r²SCAN run on L12 Fe3Al [Pm-3m] finished: maximum magnetic moment on an individual atom = 2.58 μ_B, net magnetization = 1.74 T, spin polarization ratio at the Fermi energy (absolute value) = 47 %, energy by which FM order is favored over the best competing order = 136 meV per magnetic atom [measured: Fe3Al (DO3, Fm-3m): ordered moment 2.16 μB (for Fe, 298 K, Fe_II site (8 Fe neighbours), spin moment, neutron diffraction); Fe3Al (Fm-3m): saturation magnetisation 1.1 T (293 K)]
r²SCAN run on Th₂TcFe [Amm2, no. 38] finished: calculated bandgap = 0.00 eV
r²SCAN run on CaRuSiSe₅ [P2₁2₁2₁, no. 19] finished: atomic volume = 22.9 Å^3/atom
r²SCAN+U run on Fe₂TiO₅ [C2/c, no. 15] finished: ρ = 4.74 g cm⁻³, energy above the convex hull of competing phases = 32 meV/atom [measured: density 4.81 g/cm³ (monoclinic, V3O5 type, single crystal, directly measured density, not X-ray)]
r²SCAN run on Sr2MnGeO6 [Fm-3m] finished: formation enthalpy = -2.52 eV atom⁻¹
r²SCAN+rVV10 run on Cd₄TlBiAs₄ [P2/m, no. 10] finished: net spin moment = 0.00 Bohr magnetons per atom
r²SCAN run on cubic CsGeI₃ [Pm-3m, no. 221] finished: ρ = 4.64 g cm⁻³, energy above the convex hull of competing phases = 19 meV/atom, cohesive energy per atom = 2.58 eV atom⁻¹
r²SCAN+rVV10 run on Li₅AsO [C2/c, no. 15] finished: atomic volume = 12.3 Å^3/atom
r²SCAN+U run on MgFeVO₄ [Imma, no. 74] finished: formation enthalpy = -2.41 eV atom⁻¹
r²SCAN+U+rVV10 run on GaV₂O₄ [P2/c, no. 13] finished: formation enthalpy = -2.34 eV atom⁻¹
r²SCAN run on GaZr3N5 [P21/c] finished: atomic volume = 13.3 Å^3/atom
r²SCAN+U run on CaFe₈In₄V₂O₂₄ [P-3m1, no. 164] finished: formation enthalpy = -1.96 eV atom⁻¹
r²SCAN run on Zr₆Nb₃C₂N₇ [P-6m2, no. 187], (10-12) surface plane finished: specific surface energy = 2.26 J/m^2
r²SCAN run on BaSn2O5 [C2/m] finished: formation enthalpy = -2.14 eV atom⁻¹
r²SCAN run on NiPd₁₁Tl₄H₃ [Pmmm, no. 47] finished: shear modulus G = 49 GPa, modulus of elasticity = 131 GPa
r²SCAN+U+rVV10 run on MoF₅ [C2/m, no. 12] finished: atomic volume = 13.3 Å^3/atom [measured: volume 14.65 Å³/atom (diffraction)]
r²SCAN run on Sc2WO6 [P-31m] finished: atomic volume = 11.3 Å^3/atom
r²SCAN run on Zn₃MnVN₄ [P-4, no. 81] (remark: the magnetic order is undecided) finished: maximum magnetic moment on an individual atom = 3.51 μ_B, net magnetization = 0.00 T, spin polarization ratio at the Fermi energy (absolute value) = 0.00 %, energy by which FM order is favored over the best competing order = -2 meV per magnetic atom
r²SCAN run on TaNb2 [I4/mmm] finished: calculated bandgap = 0.00 eV
r²SCAN run on V(AsO₃)(O₂) [Cc, no. 9], (010) surface plane finished: E_vac − E_VBM = 6.99 eV
r²SCAN+rVV10 with independent particles and HSE06's gap, at long wavelengths run on TiMoO₄F₂ [P2₁/m, no. 11], gap: HSE06, wavelength: 589, thickness: 500 finished: zero-frequency IPA refractive index n(0) = 2.14, zero-frequency birefringence at the independent-particle level = 0.174
r²SCAN+rVV10 run on Bi₂S₃ [P2₁/m, no. 11] finished: atomic volume = 27.3 Å^3/atom [measured: Bi2S3 (Pnma): volume 25.35 Å³/atom (diffraction)]
r²SCAN+rVV10 run on ZrSn₂O₆ [R-3m, no. 166] finished: atomic volume = 11.9 Å^3/atom
r²SCAN+rVV10 run on Cu₃AsP [P-3m1, no. 164] finished: ρ = 6.59 g cm⁻³, energy above the convex hull of competing phases = 11 meV/atom, cohesive energy per atom = 3.86 eV atom⁻¹, density of states at the Fermi energy = 0.36 per eV per atom